First-principles data

FeCo5 in P-3m1 / DFT-PBE / volume: 11 Å³ per atom
delafossite silver cobaltite in R3̄m, #166 / optB88-vdW / volume: 11 Å³ per atom
fluorite-type lutetium dihydride, (111)-plane biaxial strain: -1% / DFT-PBEsol / volume: 10 Å³ per atom [lab value: unstrained LuH2 (Fm-3m): volume = 10.62 Å³/atom (diffraction)]
Ni₃PbS₂Sn in R3̄m, #166, (0001)-plane biaxial strain: +1% / DFT-r2SCAN / volume: 17 Å³ per atom
TaWS3Se in P3m1 / PBE+D3(BJ) / volume: 19 Å³ per atom
CO₆SiTi in P2, #3 / SevenNet-0+D3(BJ) (machine-learned potential) / volume: 14 Å³ per atom
copper, pressurized to 6 GPa / DFT (LDA) / volume: 11 Å³ per atom [lab value: Cu (Fm-3m) at ambient pressure: volume = 11.79 Å³/atom (293 K, diffraction)]
ordered Co₂Ge₀.₅Si₀.₅ in P6̄m2, #187, pressurized to 6 GPa / DFT (LDA) / volume: 10 Å³ per atom
Co2Ag3Al in P2/m / PET-OMat-S (machine-learned potential) / volume: 15 Å³ per atom
IrNi2Si6 in I4/mmm / r2SCAN+rVV10 / volume: 14 Å³ per atom
BC₂InNa₂ in P6̄m2, #187 / DFT-PBEsol (remark: doubtful) / volume: 15 Å³ per atom
double perovskite Ba₂NbO₆Sc, (001)-plane biaxial strain: -0.8% / PET-OMat-S+D3(BJ) (machine-learned potential) / volume: 14 Å³ per atom